Calculated properties

| Compound | Symmetry | System | Method | Remark | Result | lab value |
|---|---|---|---|---|---|---|
| Σ5(310) symmetric tilt grain boundary of Ni with segregated B and Hf | - | - | PBE | - | grain boundary energy -1.18 J/m2; segregation energy E_seg -1.50 eV per solute; Rice–Wang embrittling potency -0.648 eV per solute; segregation energy of the most weakly bound solute -1.18 eV | - |
| Na3Sm2Er3Cl18 | P-6 | - | r2SCAN+rVV10 | 4f moments left out | net spin moment 0.00 μ_B/atom | - |
| CuSe2Cl | P2_1/c | - | r2SCAN+rVV10 | - | net spin moment 0.00 μ_B/atom | - |
| Rb4ThO4 | P-421c | - | HSE06 | - | calculated direct band gap 3.43 eV | - |
| CuI, doped with 10^15 cm⁻³ Zn, grown at 300 °C with anion share 0.85 | - | - | VASP (PBEsol with hybrid band edges) | - | log₁₀ of the valence-band hole concentration in cm⁻³ 19.13; acceptor ionization energy 0.150 eV; log10 of the compensating charge density in e/cm³ 17.55 | - |
| 10-µm-thick 4H-GaN layer with a doping concentration of 7 × 10¹⁵ cm⁻³ | - | - | VASP (mBJ) | - | VBD 2200 V; maximum electric field at breakdown 2.86 MV/cm; electron drift velocity at breakdown 0.807 10⁷ cm/s | - |
| Ti3V2Sn3 | P6_3/mcm | - | r²SCAN | - | volume 18.2 Å3/atom | - |
| tin defect in Al38Ga10N48 | - | - | Our DFT code (r2SCAN, Freysoldt) | - | ε(+/−) depth 0.394 eV; effective Hubbard U of the defect -0.0908 eV; E_opt 1.60 eV | - |
| aluminum-doped 4H-SiC with a doping concentration of 10^19.85 cm⁻³, grown at 2000 °C and anion share 1 | - | - | Our DFT code (r2SCAN) | - | log₁₀ of the valence-band hole concentration in cm⁻³ 19.18; acceptor ionization energy 0.160 eV; log10 dopant solubility [cm^-3] 20.47; dopant supersaturation -0.609 eV | - |
| Ra2RuH6 | P63mc | - | r2SCAN+rVV10 | - | density 7.04 g/cm³; formation energy with respect to competing phases 32 meV atom⁻¹; cohesive energy of the solid 3.24 eV/atom | - |
| In2O3: In2O3 with 1 Ga, 1 Sn and 1 H added, and 2 In and 1 O removed, in charge state +2, structure 6f11c1 | - | - | Our DFT code (PBEsol) | - | total energy change from the initial state -0.45 eV | - |
| chalcopyrite CuAlS2 | I-42d | (110) surface plane, atoms: as cut | r²SCAN | - | ionisation energy I at the semilocal level 4.95 eV; depth of the conduction band minimum below the vacuum level in semilocal DFT 2.70 eV | - |
| Ba2LuCu3O6 | P4/mmm | native O interstitial (O_i) | r²SCAN | - | interstitial oxygen binding energy 1.11 eV; volume change on inserting one O atom 0.7 Å3; M_tot(host cell + one O atom) − M_tot(host cell) 0.00 μ_B; magnitude of the volume change on inserting one O atom 0.7 Å3 | - |
| 50% GaP-alloyed GaAs grown at T = 1000 °C and anion share 0.65 with doping levels of 10^19.9 cm⁻³ (Be) and 10^19.5 cm⁻³ (Te) | - | - | VASP (PBEsol with hybrid band edges) | - | log₁₀ of the valence-band hole concentration in cm⁻³ 19.65; log10 dopant solubility [cm^-3] 20.10; dopant supersaturation -0.101 eV | - |
| CrB-type ThRh | - | (010) surface plane | r2SCAN+rVV10 | - | E_surf 1.38 J/m2 | - |
| RbCuSe | P6_3/mmc | - | r²SCAN | - | net spin moment 0.00 μ_B/atom | - |
| Sr2Ir | Fm-3m | - | PBE | - | volume 32.0 Å3/atom | - |
| Si: silicon with 1 C, 1 O and 1 H added, in charge state −1, structure 300c53 | - | - | r²SCAN | - | total energy change from the initial state -0.81 eV | - |
| WC/HfO2/SiO2 interface model with HfO2 and SiO2 thicknesses of 2.1 and 0.5 nm, 1 Sc in its cap plane and 3 C in its oxygen plane | - | - | PBEsol rigid separation | - | ideal work of adhesion 7.47 J/m2 | - |
| hexagonal GdCu5 | - | - | r²SCAN | - | volume 14.7 Å3/atom | volume = 15.02 Å³/atom (diffraction) |
| Pr2Co2Si2I | I4/mmm | - | r²SCAN | 4f moments left out | max. atomic moment 0.84 μ_B; volume magnetization μ0M 0.00 T; absolute spin polarisation at the Fermi level 0.0 % | - |
| NbOF3 | R32 | - | r2SCAN+rVV10 | - | volume 16.5 Å3/atom | - |
| Sm3Ni2RuAl3 | P-62m | - | r²SCAN | 4f moments left out | net spin moment 0.00 μ_B/atom | - |
| Ba4Al2Hf2O11 | P63/mmc | compare: mixture | LDA against the same mixture | - | ΔE_LDA vs. competing-phase mixture 12 meV atom⁻¹ | - |
| KAcSbH | P4/nmm | - | HSE06 | - | calculated band-gap energy 0.31 eV | - |
| BaNdAgS3 | Cmcm | - | HSE06 | 4f levels left out | calculated band-gap energy 2.43 eV | - |
| Sc2In4N | Amm2 | - | r²SCAN | - | volume 20.3 Å3/atom | - |
| RaPTe3 | P2_1/c | - | r2SCAN+rVV10 | - | net spin moment 0.00 μ_B/atom | - |
| Y2Si4CN6 | P6_3 | - | r²SCAN | - | density 4.19 g/cm³; formation energy with respect to competing phases 35 meV atom⁻¹; cohesive energy of the solid 6.24 eV/atom | Y2Si4CN6 (P21/c): density = 4.23 g/cm³ (X-ray density) |
| OsAl3 | P6_3/mmc | - | PBE | - | enthalpy of formation -0.44 eV/atom | - |
| LaSF | P4/nmm | - | HSE06 | - | calculated direct band gap 2.39 eV | band gap = 2.71 eV (powder, diffuse reflectance) |
| Er2NiSn6 | Amm2 | - | r²SCAN | - | density 8.40 g/cm³; formation energy with respect to competing phases 27 meV atom⁻¹; electronic density of states at the Fermi level N(EF) 0.22 per eV per atom | - |